Simulation summary

Q: What does DFT (PBEsol) give for TaNb₃VN₅ (space group R3m)?
A: The mean density of states in a window of roughly ±0.2 eV centred on E_F is 0.529 states/eV per atom.

Task: estimate the DFT (PBE) result for TaNbGe (space group P3m1).
Answer: mean density of states in a window of roughly ±0.2 eV centred on E_F 0.531 states/eV per atom, avg. Fermi velocity v_F 4.136 10⁵ m/s, polycrystalline shear modulus in the Voigt-Reuss-Hill approximation 34.26 GPa, VRH-averaged elastic modulus E 95.76 GPa, single-crystal elastic constant C11 192.7 GPa and single-crystal elastic constant C12 120.0 GPa

Task: estimate the revTPSS result for TiW₂NbSi₄ (space group Pmm2) (+0.8% uniaxial deformation along [100]).
Answer: mean density of states in a window of roughly ±0.2 eV centred on E_F 0.466 states/eV per atom

Q: What does DFT (PBE) give for In₂AlSb₃ (space group P3̄m1)?
A: The mean density of states in a window of roughly ±0.2 eV centred on E_F is 0.575 states/eV per atom.

Task: estimate the DFT (PBEsol) result for AuIn₃ (space group C2/m) (-2.25% equibiaxial strain in (001)).
Answer: mean density of states in a window of roughly ±0.2 eV centred on E_F 0.389 states/eV per atom and ⟨σ_∥⟩ (tension positive) -1.179 GPa

Q: What does DFT (LDA) give for MnFe₂Pd₃ (space group P4/mmm)?
A: The mean density of states in a window of roughly ±0.2 eV centred on E_F is 0.732 states/eV per atom, the near-E_F spin polarization is -55.16 % and the largest local magnetic moment (spin contribution) is 3.460 Bohr magnetons.

Q: What does BLYP give for TaRhIr₂ (space group P4/mmm)?
A: The mean density of states in a window of roughly ±0.2 eV centred on E_F is 0.403 states/eV per atom and the avg. Fermi velocity v_F is 6.285 10⁵ m/s.

Task: estimate the DFT (PBEsol) result for ZrN (space group Fm-3m) (on the lattice of InN).
Answer: mean density of states in a window of roughly ±0.2 eV centred on E_F 0.351 states/eV per atom, avg. Fermi velocity v_F 9.813 10⁵ m/s, polycrystalline shear modulus in the Voigt-Reuss-Hill approximation 137.6 GPa, VRH-averaged elastic modulus E 337.2 GPa, single-crystal elastic constant C11 437.4 GPa and single-crystal elastic constant C12 88.26 GPa
Experiment gives unstrained ZrN (Fm-3m) a C11 of 471 GPa (295 K, neutron scattering). Experiment gives unstrained ZrN (NaCl type, Fm-3m) a shear modulus of 159 GPa. Experiment gives unstrained ZrN (fcc, Fm-3m) a Young's modulus of 510 GPa. Experiment gives unstrained ZrN (rock salt, Fm-3m) a C12 of 88 GPa.

Q: What does DFT (PBE) give for IrAl (space group Pm3̄m) (fixed CoAl cell)?
A: The mean density of states in a window of roughly ±0.2 eV centred on E_F is 0.174 states/eV per atom, the avg. Fermi velocity v_F is 5.755 10⁵ m/s, the isotropically averaged Drude plasma energy is 4.446 eV and the directionally averaged resistivity–mean free path product is 23.36 10⁻¹⁶ Ω m².

Q: What does LAK give for cubic perovskite strontium manganese trioxide (remark: not the ground state; doubtful)?
A: The mean density of states in a window of roughly ±0.2 eV centred on E_F is 0.104 states/eV per atom and the near-E_F spin polarization is -37.73 %.

Task: estimate the LAK result for ZnMn₅Ir₂ (space group Amm2) (fixed MgMn₅Ir₂ cell).
Answer: mean density of states in a window of roughly ±0.2 eV centred on E_F 0.723 states/eV per atom, near-E_F spin polarization -9.00 % and largest local magnetic moment (spin contribution) 3.806 Bohr magnetons

Task: estimate the PBE+D3(BJ) result for TaSnSe4 (space group P-3m1) (+1.5% biaxial strain in the (0001) plane).
Answer: mean density of states in a window of roughly ±0.2 eV centred on E_F 0.368 states/eV per atom, E(ε) − E(0) 4.829 meV/atom and ⟨σ_∥⟩ (tension positive) 2.124 GPa

Task: estimate the optB88-vdW result for AuSb2 (space group Fm-3m).
Answer: mean density of states in a window of roughly ±0.2 eV centred on E_F 0.325 states/eV per atom, avg. Fermi velocity v_F 11.15 10⁵ m/s, single-crystal elastic constant C11 80.99 GPa, single-crystal elastic constant C12 67.14 GPa and single-crystal elastic constant C44 -8.43 GPa

Q: What does DFT (r2SCAN) give for gamma-CuTi-type TiAg (1.5 GPa) (remark: doubtful)?
A: The mean density of states in a window of roughly ±0.2 eV centred on E_F is 0.395 states/eV per atom and the avg. Fermi velocity v_F is 4.326 10⁵ m/s.

Task: estimate the DFT (LDA) result for Rh₂NiCu (space group Cm) (+1.5% uniaxial deformation along [100]).
Answer: mean density of states in a window of roughly ±0.2 eV centred on E_F 1.486 states/eV per atom, avg. Fermi velocity v_F 2.071 10⁵ m/s, E(ε) − E(0) 1.628 meV/atom and uniaxial tensile stress (negative in compression) 2.846 GPa

Task: estimate the PW91 result for delta-hafnium(III) nitride (fixed ScN cell).
Answer: mean density of states in a window of roughly ±0.2 eV centred on E_F 0.307 states/eV per atom, avg. Fermi velocity v_F 10.78 10⁵ m/s, polycrystalline shear modulus in the Voigt-Reuss-Hill approximation 163.8 GPa, VRH-averaged elastic modulus E 413.8 GPa, single-crystal elastic constant C11 637.8 GPa and single-crystal elastic constant C12 118.2 GPa
In the lab, unstrained HfN (Fm-3m) shows a shear modulus of 141 GPa (isotropic average) and a C11 of 679 GPa (295 K, neutron scattering). In the lab, unstrained HfN (rock salt, Fm-3m) shows a Young's modulus of 411 GPa and a C12 of 119 GPa.

Q: What does DFT (PBEsol) give for Zr₂N (space group P4₂/mnm) (+1.2% uniaxial deformation along [001])?
A: The mean density of states in a window of roughly ±0.2 eV centred on E_F is 0.521 states/eV per atom, the E(ε) − E(0) is 2.197 meV/atom and the uniaxial tensile stress (negative in compression) is 3.820 GPa.

Q: What does DFT (LDA) give for Co2PdPtCu4 (space group P4mm) (on the lattice of Co2NiPtCu4)?
A: The mean density of states in a window of roughly ±0.2 eV centred on E_F is 0.768 states/eV per atom, the near-E_F spin polarization is -50.45 % and the largest local magnetic moment (spin contribution) is 1.634 Bohr magnetons.

Task: estimate the DFT (PBE) result for MnAuCoNi₅ (space group Pmmm).
Answer: mean density of states in a window of roughly ±0.2 eV centred on E_F 1.118 states/eV per atom, near-E_F spin polarization -37.10 % and largest local magnetic moment (spin contribution) 3.031 Bohr magnetons

Task: estimate the DFT (r2SCAN) result for Mn3Ru3Sn2 (space group P4mm) (on the lattice of Mn3Co3Sn2).
Answer: mean density of states in a window of roughly ±0.2 eV centred on E_F 0.795 states/eV per atom, near-E_F spin polarization 0.43 % and largest local magnetic moment (spin contribution) 3.049 Bohr magnetons

Q: What does DFT (LDA) give for Sn₂GeC (space group P4̄m2) (2 GPa)?
A: The mean density of states in a window of roughly ±0.2 eV centred on E_F is 0.122 states/eV per atom.

Q: What does DFT (LDA) give for ScSb (scandium monoantimonide) (space group Fm3̄m) (16 GPa)?
A: The mean density of states in a window of roughly ±0.2 eV centred on E_F is 0.174 states/eV per atom and the avg. Fermi velocity v_F is 7.822 10⁵ m/s.

Task: estimate the DFT (PBEsol) result for Se (elemental selenium) (space group Pm3̄m).
Answer: mean density of states in a window of roughly ±0.2 eV centred on E_F 0.472 states/eV per atom and avg. Fermi velocity v_F 16.56 10⁵ m/s

Task: estimate the DFT (PBEsol) result for Au₃In₂Ag (space group C2/m) (2 GPa).
Answer: mean density of states in a window of roughly ±0.2 eV centred on E_F 0.276 states/eV per atom

Task: estimate the rSCAN result for ZrSi₃C₂Ge₂ (space group P3m1) (remark: doubtful).
Answer: mean density of states in a window of roughly ±0.2 eV centred on E_F 0.100 states/eV per atom

Task: estimate the DFT (r2SCAN) result for Ta3Al5 (space group P4/mmm) (remark: doubtful).
Answer: mean density of states in a window of roughly ±0.2 eV centred on E_F 0.356 states/eV per atom

Task: estimate the DFT (PBEsol) result for NiAs-type platinum monobismuthide (3 GPa).
Answer: mean density of states in a window of roughly ±0.2 eV centred on E_F 0.452 states/eV per atom and avg. Fermi velocity v_F 9.076 10⁵ m/s

Q: What does DFT (LDA) give for PdNi₃ (space group Cmmm)?
A: The mean density of states in a window of roughly ±0.2 eV centred on E_F is 1.665 states/eV per atom, the avg. Fermi velocity v_F is 2.380 10⁵ m/s, the near-E_F spin polarization is -74.56 % and the largest local magnetic moment (spin contribution) is 0.693 Bohr magnetons.

Task: estimate the PBE+D3(BJ) result for TaMoS₂Se₂ (space group P6̄m2) (-3% equibiaxial strain in (0001)) (remark: doubtful: the average over energy may be far from the value at the Fermi level itself, and can even change the other way).
Answer: mean density of states in a window of roughly ±0.2 eV centred on E_F 0.594 states/eV per atom

Q: What does DFT (LDA) give for Cr3Si4As2 (space group C222)?
A: The mean density of states in a window of roughly ±0.2 eV centred on E_F is 0.729 states/eV per atom, the near-E_F spin polarization is 30.32 % and the largest local magnetic moment (spin contribution) is 0.728 Bohr magnetons.

Task: estimate the DFT (LDA) result for CoAgAl₂ (space group P4/mmm) (-2.4% equibiaxial strain in (001)).
Answer: mean density of states in a window of roughly ±0.2 eV centred on E_F 0.540 states/eV per atom, largest local magnetic moment (spin contribution) 0.000 Bohr magnetons, E(ε) − E(0) 6.294 meV/atom and ⟨σ_∥⟩ (tension positive) -3.563 GPa

Q: What does DFT (PBE) give for NdAlGe (space group I41md)?
A: The mean density of states in a window of roughly ±0.2 eV centred on E_F is 1.373 states/eV per atom, the near-E_F spin polarization is 76.50 % and the largest local magnetic moment (spin contribution) is 3.096 Bohr magnetons.
In experiments on it, the ordered moment is 3.03 μB (tetragonal LaPtSi type, for Nd, 1.5 K, single crystal neutron diffraction).